{"compound": "Rh5Co", "space_group": "P-3m1, trigonal", "system": "biaxial ε_∥ = +1%, (0001) plane", "method": "GGA-PBEsol", "unit cell dimension a [Å]": 2.680, "c [Å]": 12.80, "crystal density [g/cc]": 11.96, "mean nearest-neighbour distance [Å]": 2.609, "smallest first-neighbour distance of rhodium [Å]": 2.551, "maximum first-shell Rh–neighbour separation r_max [Å]": 2.688}
{"compound": "bismuth oxide fluoride", "space_group": "R-3m, rhombohedral", "system": "under an applied pressure of 9 GPa", "method": "HSE06", "unit cell dimension a [Å]": 3.894, "c [Å]": 19.61, "crystal density [g/cc]": 9.441, "mean nearest-neighbour distance [Å]": 2.300, "smallest first-neighbour distance of oxygen [Å]": 2.222, "maximum first-shell O–neighbour separation r_max [Å]": 2.346, "measured": "BiOF (zavaritskite, P4/nmm) at ambient pressure: density 9.21 g/cm³ (from X-ray cell)"}
{"compound": "Na4CdAs2", "space_group": "R-3m, rhombohedral", "method": "HSE06", "unit cell dimension a [Å]": 5.134, "c [Å]": 26.39, "crystal density [g/cc]": 2.930, "mean nearest-neighbour distance [Å]": 2.778, "smallest first-neighbour distance of arsenic [Å]": 2.490, "maximum first-shell As–neighbour separation r_max [Å]": 2.490}
{"compound": "ZrSiS4", "space_group": "I41/amd, tetragonal", "method": "HSE06", "unit cell dimension a [Å]": 8.303, "c [Å]": 7.325, "crystal density [g/cc]": 3.256, "mean nearest-neighbour distance [Å]": 2.200, "smallest first-neighbour distance of sulfur [Å]": 2.110, "maximum first-shell S–neighbour separation r_max [Å]": 2.110}
{"compound": "CuSbF6", "space_group": "R-3", "method": "GGA-PBEsol", "unit cell dimension a [Å]": 5.670, "c [Å]": 13.93, "crystal density [g/cc]": 3.845, "mean nearest-neighbour distance [Å]": 1.981, "measured": "a = 5.304, c = 14.53 Å (single crystal, single-crystal XRD)"}
{"compound": "TiCo7", "space_group": "Fm-3m, cubic", "method": "r²SCAN", "remark": "doubtful", "unit cell dimension a [Å]": 7.132, "crystal density [g/cc]": 8.430, "mean nearest-neighbour distance [Å]": 2.521}
{"compound": "Co2B", "space_group": "I4/mcm", "system": "-0.5% uniaxial strain along [110]", "method": "GGA-PBEsol", "unit cell dimension a [Å]": 4.894, "c [Å]": 4.191, "crystal density [g/cc]": 8.515, "mean nearest-neighbour distance [Å]": 2.100, "smallest first-neighbour distance of cobalt [Å]": 2.099, "maximum first-shell Co–neighbour separation r_max [Å]": 2.657, "measured": "unstrained Co2B (C16 type, I4/mcm): a = 5.016, c = 4.221 Å; unstrained Co2B (I4/mcm): density 8.048 g/cm³ (X-ray)"}
{"compound": "Ba2GaBi2", "space_group": "Cmc21, orthorhombic", "method": "r²SCAN", "unit cell dimension a [Å]": 4.940, "unit-cell edge length b [Å]": 17.94, "c [Å]": 9.150, "crystal density [g/cc]": 6.245, "mean nearest-neighbour distance [Å]": 3.152}
{"compound": "Ru6CuRhAl16", "space_group": "C2/m", "system": "+1% biaxial strain in the (001) plane", "method": "r²SCAN", "unit cell dimension a [Å]": 10.00, "unit-cell edge length b [Å]": 8.493, "c [Å]": 8.840, "crystal density [g/cc]": 5.990, "mean nearest-neighbour distance [Å]": 2.574, "smallest first-neighbour distance of copper [Å]": 2.569}
{"compound": "Ga3AlNP3", "space_group": "Amm2, orthorhombic", "method": "r²SCAN", "unit cell dimension a [Å]": 3.655, "unit-cell edge length b [Å]": 7.400, "c [Å]": 10.43, "crystal density [g/cc]": 4.041, "mean nearest-neighbour distance [Å]": 2.171}
{"compound": "NbW4CrN6", "space_group": "P-6m2, hexagonal", "system": "ferromagnetic", "method": "r²SCAN", "unit cell dimension a [Å]": 2.882, "c [Å]": 17.05, "crystal density [g/cc]": 13.05, "mean nearest-neighbour distance [Å]": 2.161}
{"compound": "In3Ga5Se5S3", "space_group": "P3m1", "system": "+0.75% biaxial strain in the (0001) plane", "method": "r2SCAN+D3(BJ)", "unit cell dimension a [Å]": 3.819, "c [Å]": 32.15, "crystal density [g/cc]": 4.843, "mean nearest-neighbour distance [Å]": 2.483, "smallest first-neighbour distance of indium [Å]": 2.509, "maximum first-shell In–neighbour separation r_max [Å]": 2.787}